First-principles data

Compound & Space group & Case & Theory & Result & measured \\
\hline
RhPt2 & Immm & - & r2SCAN-L & DOS within ~0.2 eV of EF 2.015 states/eV per atom; mean Fermi velocity ⟨vF⟩ 3.337 10⁵ m/s & - \\
Fe3CoMn2 & P4/mmm & at 10 GPa & PBEsol+DMFT & largest screened d-shell local moment in the paramagnetic phase 0.647 μB; maximum instantaneous local moment of a d shell 2.085 μB; mass enhancement m*/m 1.771 & - \\
MgHgBeS3 & Imm2 & -1.5% biaxial strain in the (001) plane & PET-OMAD-S (machine-learned potential) & frequency of the lowest Γ-point optical mode (negative values denote imaginary frequencies) 36.57 1/cm & - \\
Ca2Ga4Se7S & Pm & - & r²SCAN & conduction-band effective mass 0.39 m_e & - \\
ScCo2Sn & Fm-3m & - & HISS & DOS within ~0.2 eV of EF 0.335 states/eV per atom; near-EF spin polarization -48.95 %; largest atomic spin magnetic moment 1.864 μB & ordered moment = 0.55 μB (for Co, magnetization at 5 K) \\
CdHg3S2Te2 & R3m & - & PET-MAD-S 1.6 (machine-learned potential) & average volume per atom 31 Å3/atom & - \\
Ag3Tl2BiO6 & C2/m & +0.8% biaxial strain in the (100) plane & r²SCAN & ΔE vs. the undeformed cell 0.646 meV/atom; average in-plane stress (tensile positive) 0.768 GPa & - \\
ordered In0.2Ga0.8As & I-4 & - & GFN1-xTB (tight binding) & C44 34.01 GPa; Poisson's ratio (Hill) 0.304; empirically predicted hardness HV 4.072 GPa; speed of sound (longitudinal, polycrystalline) 4.263 km s⁻¹; polycrystalline shear wave velocity 2.261 km s⁻¹; Debye temperature derived from elastic moduli 260.1 K & - \\
Ge2As2Te5 & P-3m1 & -2.25% uniaxial strain along [11-20] & rVV10 & ΔE vs. the undeformed cell 3.135 meV/atom; uniaxial stress (+ tensile, − compressive) -1.561 GPa & - \\
BaSrBr2I2 & Imma & - & r²SCAN & conduction-band effective mass 0.49 m_e & - \\
Sr2MgBN3 & P4/mmm & - & PET-OMAD-S (machine-learned potential) & frequency of the lowest Γ-point optical mode (negative values denote imaginary frequencies) -166.7 1/cm & - \\
MgLuNO & Pmc21 & on the lattice of MgLaNO & r²SCAN & frequency of the lowest Γ-point optical mode (negative values denote imaginary frequencies) 92.95 1/cm; direction-averaged optical dielectric constant 4.509; orientationally averaged refractive index in the long-wavelength limit 2.123 & - \\